Simulation summary

- KSr7Ir4Ta4O24 in P1: r2SCAN (remark: the magnetic order is undecided) site magnetic moment (max.) 0.12 Bohr magnetons, spontaneous magnetization 0.02 T, magnitude of the spin polarisation P at the Fermi energy 60 %, FM stabilisation energy against the most favourable competing order 3 meV per magnetic atom
- TiRu4Ta3O16 in No. 25: r2SCAN (remark: the magnetic order is undecided) site magnetic moment (max.) 0.94 Bohr magnetons, spontaneous magnetization 0.13 T, magnitude of the spin polarisation P at the Fermi energy 62 %, FM stabilisation energy against the most favourable competing order -16 meV per magnetic atom
- Al7Cr3Te14 in No. 148: r²SCAN+rVV10 (remark: the magnetic order is undecided) site magnetic moment (max.) 3.55 Bohr magnetons, spontaneous magnetization 0.18 T, magnitude of the spin polarisation P at the Fermi energy 100 %, FM stabilisation energy against the most favourable competing order 1 meV per magnetic atom
- Li31MnO8SeCl15 in No. 3: r2SCAN (remark: the magnetic order is undecided) site magnetic moment (max.) 3.94 Bohr magnetons, spontaneous magnetization 0.08 T, FM stabilisation energy against the most favourable competing order 0.0 meV per magnetic atom
- Co2TaAl in No. 123: r2SCAN site magnetic moment (max.) 1.18 Bohr magnetons, spontaneous magnetization 0.45 T, magnitude of the spin polarisation P at the Fermi energy 90 %, FM stabilisation energy against the most favourable competing order 64 meV per magnetic atom; vs experiment: Co2TaAl (L2_1, Fm-3m): saturation moment per atom = 0.375 μB; Co2TaAl (Fm-3m): ordered moment = 0.75 μB (for Co)
- Gd3ScO6 in No. 36: r2SCAN (remark: the magnetic order is undecided) site magnetic moment (max.) 6.86 Bohr magnetons, spontaneous magnetization 0.00 T, FM stabilisation energy against the most favourable competing order -4 meV per magnetic atom
- Mg7RuMo16O56 in No. 1: HSE06 (remark: the magnetic order is undecided) site magnetic moment (max.) 0.85 Bohr magnetons, spontaneous magnetization 0.02 T
- SnNb2SeS4 in P21/c: r²SCAN+rVV10 site magnetic moment (max.) 0.39 Bohr magnetons, spontaneous magnetization 0.00 T, magnitude of the spin polarisation P at the Fermi energy 0.00 %, FM stabilisation energy against the most favourable competing order -11 meV per magnetic atom
- uranium(IV) phosphite in No. 164: r²SCAN+rVV10 site magnetic moment (max.) 1.68 Bohr magnetons, spontaneous magnetization 0.00 T, FM stabilisation energy against the most favourable competing order -34 meV per magnetic atom
- GeV2O4(OH)2 in Pnma: r2SCAN site magnetic moment (max.) 1.41 Bohr magnetons, spontaneous magnetization 0.00 T, FM stabilisation energy against the most favourable competing order -41 meV per magnetic atom
- GeMoO4 in I41md: r2SCAN site magnetic moment (max.) 1.09 Bohr magnetons, spontaneous magnetization 0.37 T, magnitude of the spin polarisation P at the Fermi energy 100 %, FM stabilisation energy against the most favourable competing order 9 meV per magnetic atom
- Ca3LaFe8As8 in P4/mmm: r2SCAN site magnetic moment (max.) 2.80 Bohr magnetons, FM stabilisation energy against the most favourable competing order -118 meV per magnetic atom
- LiY7Ni7TiF40 in No. 1: r²SCAN+U (remark: the magnetic order is undecided) site magnetic moment (max.) 1.75 Bohr magnetons, spontaneous magnetization 0.03 T, FM stabilisation energy against the most favourable competing order -7 meV per magnetic atom
- Ni2Zr25Br48 in R3m: r²SCAN+rVV10 (remark: the magnetic order is undecided) site magnetic moment (max.) 0.38 Bohr magnetons, spontaneous magnetization 0.01 T, FM stabilisation energy against the most favourable competing order 0.0 meV per magnetic atom
- HfCo3 in No. 63: r2SCAN site magnetic moment (max.) 1.52 Bohr magnetons, spontaneous magnetization 0.73 T, magnitude of the spin polarisation P at the Fermi energy 61 %, FM stabilisation energy against the most favourable competing order 15 meV per magnetic atom; vs experiment: HfCo3 (C15, Fd-3m): saturation moment per atom = 0.09 μB
- Fe4CoAs3Se in No. 8: r2SCAN site magnetic moment (max.) 2.89 Bohr magnetons, spontaneous magnetization 1.00 T, magnitude of the spin polarisation P at the Fermi energy 48 %, FM stabilisation energy against the most favourable competing order 17.8 meV per magnetic atom
- Tm2Fe2Br in P63/mmc: r2SCAN (remark: 4f moments left out; the magnetic order is undecided) site magnetic moment (max.) 1.45 Bohr magnetons, spontaneous magnetization 0.00 T, magnitude of the spin polarisation P at the Fermi energy 0.00 %, FM stabilisation energy against the most favourable competing order 0.0 meV per magnetic atom
- Ba2RuTaO6 in No. 225: r2SCAN site magnetic moment (max.) 0.61 Bohr magnetons, spontaneous magnetization 0.09 T, magnitude of the spin polarisation P at the Fermi energy 100 %, FM stabilisation energy against the most favourable competing order 39 meV per magnetic atom
- antiperovskite Co3SnC in No. 221: r2SCAN site magnetic moment (max.) 0.97 Bohr magnetons, spontaneous magnetization 0.60 T, magnitude of the spin polarisation P at the Fermi energy 43 %, FM stabilisation energy against the most favourable competing order 46 meV per magnetic atom
- Ir2VAl in No. 225: r2SCAN site magnetic moment (max.) 1.66 Bohr magnetons, spontaneous magnetization 0.00 T, magnitude of the spin polarisation P at the Fermi energy 0.00 %, FM stabilisation energy against the most favourable competing order -27 meV per magnetic atom
- Th3UC4 in No. 65: r2SCAN (remark: the magnetic order is undecided) site magnetic moment (max.) 1.10 Bohr magnetons, spontaneous magnetization 0.00 T, magnitude of the spin polarisation P at the Fermi energy 0.00 %, FM stabilisation energy against the most favourable competing order -3 meV per magnetic atom
- Li31GdPO8Cl15 in No. 99: r2SCAN (remark: the magnetic order is undecided) site magnetic moment (max.) 6.84 Bohr magnetons, spontaneous magnetization 0.11 T, FM stabilisation energy against the most favourable competing order 0.0 meV per magnetic atom
- Sr2Ir3O9 in No. 63: SCAN site magnetic moment (max.) 0.67 Bohr magnetons, spontaneous magnetization 0.00 T, FM stabilisation energy against the most favourable competing order -34 meV per magnetic atom
- Ti5Au4 in I4/mmm: r2SCAN site magnetic moment (max.) 1.32 Bohr magnetons, spontaneous magnetization 0.00 T, magnitude of the spin polarisation P at the Fermi energy 0.00 %, FM stabilisation energy against the most favourable competing order -169 meV per magnetic atom